DFT-LDA gives RaPbTeO6 (P312, No. 149) a mean electronic relative permittivity of 3.812, a long-wavelength refractive index (mean over directions) of 1.952 and a birefringence (extraordinary less ordinary index) of -0.224.

DFT (PBEsol) predicts that KLi2AsS4 (I-42m, No. 121) has a mean electronic relative permittivity of 4.619 and a long-wavelength refractive index (mean over directions) of 2.149.

SG4 gives K2ThPbSeS3 (Pm, No. 6) a mean electronic relative permittivity of 5.704 and a long-wavelength refractive index (mean over directions) of 2.388.

r2SCAN+D3(BJ)-ATM predicts that ScNbO4 (I4_1/a, No. 88) has a mean electronic relative permittivity of 5.172, a long-wavelength refractive index (mean over directions) of 2.274 and a birefringence (extraordinary less ordinary index) of -0.130.

DFT (PBEsol) gives InGa3Al2P2As4 (P1, No. 1) (remark: doubtful) a mean electronic relative permittivity of 11.44 and a long-wavelength refractive index (mean over directions) of 3.383.

EV93 predicts that RbAcS2 (P63/mmc) has a mean electronic relative permittivity of 3.993, a long-wavelength refractive index (mean over directions) of 1.998 and a birefringence (extraordinary less ordinary index) of -0.184.

r2SCAN meta-GGA gives CsCl-type KH (Pm-3m) a mean electronic relative permittivity of 2.896, a long-wavelength refractive index (mean over directions) of 1.702 and a birefringence (extraordinary less ordinary index) of 0.000. Measurements on KH (Fm-3m) find a refractive index of 1.453 (at 589 nm, 298 K).

DFT (PBEsol) gives CaIn2PbIBr5 (P1, No. 1) a mean electronic relative permittivity of 4.660 and a long-wavelength refractive index (mean over directions) of 2.159.

r2SCAN+D3(BJ) gives RbGaPH (P63mc) (on the lattice of RbAlPH) a mean electronic relative permittivity of 5.817, a long-wavelength refractive index (mean over directions) of 2.412 and a birefringence (extraordinary less ordinary index) of -0.496.

r2SCAN meta-GGA gives SrGa2B2O7 (R32) a mean electronic relative permittivity of 2.539, a long-wavelength refractive index (mean over directions) of 1.593 and a birefringence (extraordinary less ordinary index) of -0.040.

DFT (PBEsol) predicts that AgZnVS3O (P1, No. 1) (remark: doubtful) has a mean electronic relative permittivity of 8.066 and a long-wavelength refractive index (mean over directions) of 2.840.

DFT-LDA gives Rb2TiBr6 (Fm-3m) a mean electronic relative permittivity of 4.281, a long-wavelength refractive index (mean over directions) of 2.069 and a birefringence (extraordinary less ordinary index) of 0.000.

DFT (PBEsol) gives Zn4SSe2Te (I-42m, No. 121) (remark: doubtful) a mean electronic relative permittivity of 7.592, a mean lattice thermal conductivity at 300 K of 11.82 W/(m K), a lattice thermal conductivity across the c axis at 300 K of 11.81 W/(m K), a lattice thermal conductivity along the c axis at 300 K of 11.85 W/(m K), a mean lattice thermal conductivity at 300 K with a single isotope of each element of 12.30 W/(m K) and a long-wavelength refractive index (mean over directions) of 2.755.

r2SCAN meta-GGA predicts that HgBi2F8 (C2/m, No. 12) has a mean electronic relative permittivity of 3.108 and a long-wavelength refractive index (mean over directions) of 1.763.

r2SCAN+D3(BJ) gives Rb2NaAgTiSe4 (C222, No. 21) a mean electronic relative permittivity of 4.285 and a long-wavelength refractive index (mean over directions) of 2.070.

r2SCAN meta-GGA predicts that ideal β-cristobalite GeO2 has a mean electronic relative permittivity of 2.240, a long-wavelength refractive index (mean over directions) of 1.497 and a birefringence (extraordinary less ordinary index) of 0.000. Experiment gives GeO2 (P42/mnm) an electronic permittivity of 4.1 (in the basal plane). Experiment gives GeO2 (amorphous) a refractive index of 1.6176 (at 486 nm). Experiment gives GeO2 (hexagonal, P3121) a size of the birefringence of 0.04.